Simulation summary

Task: estimate the PET-OMat-S (machine-learned potential) result for ordered KNaZn₀.₅Cd₁.₅BiSb [Cm].
Answer: cell volume per atom 32 Å³/atom

Task: estimate the GGA-PBEsol result for K₂LiBP₂ [C2/m].
Answer: cell volume per atom 24 Å³/atom

Task: estimate the PET-OMat-S (machine-learned potential) result for Heusler MnFe₂Al [Fm3̄m] (remark: not the ground state).
Answer: cell volume per atom 11 Å³/atom

Task: estimate the GGA-PBEsol result for ordered In₀.₈Al₀.₂As₀.₆Sb₀.₄ [Cm].
Answer: cell volume per atom 29 Å³/atom

Q: What does rVV10 give for Ca₂MnRe₃O₁₆ [Cm]?
A: The cell volume per atom is 16 Å³/atom.

Task: estimate the PET-MAD-S 1.6+D3(BJ) (machine-learned potential) result for Ca₄Cu₃AgTe₄F₄ [I4̄2m].
Answer: cell volume per atom 19 Å³/atom

Task: estimate the PET-OMAD-S (machine-learned potential) result for CuSnSb₂ [I4̄2d].
Answer: cell volume per atom 29 Å³/atom

Q: What does PET-OMAD-S (machine-learned potential) give for Cu₃Au₂Sn [C2]?
A: The cell volume per atom is 15 Å³/atom.

Task: estimate the GGA-PBEsol result for Ti₃PdPt₂In₃ [P6̄].
Answer: cell volume per atom 17 Å³/atom

Q: What does r²SCAN+D3(BJ)-ATM give for Zr3MoAl2N2 [P3m1]?
A: The cell volume per atom is 15 Å³/atom.

Task: estimate the r²SCAN-L result for diamond (C).
Answer: cell volume per atom 6 Å³/atom
When it is measured, the volume is 5.67 Å³/atom (323 K, diffraction).

Task: estimate the PET-OMat-S (machine-learned potential) result for CaPd₄Ga₆ [P6̄m2].
Answer: cell volume per atom 18 Å³/atom

Task: estimate the MACE-MPA-0 (machine-learned potential) result for ordered In₀.₈Ga₀.₂P₀.₄Sb₀.₆ [C2].
Answer: cell volume per atom 31 Å³/atom

Task: estimate the GGA-PBEsol result for LaLuTa₂N₄O₂ [Fmm2].
Answer: cell volume per atom 12 Å³/atom

Task: estimate the PET-OMAD-S (machine-learned potential) result for ordered Cs₂Rb₀.₅K₀.₅As [P6̄m2].
Answer: cell volume per atom 43 Å³/atom

Task: estimate the GGA-PBEsol result for Ba₃P₂O₂Se₆ [P3̄m1].
Answer: cell volume per atom 27 Å³/atom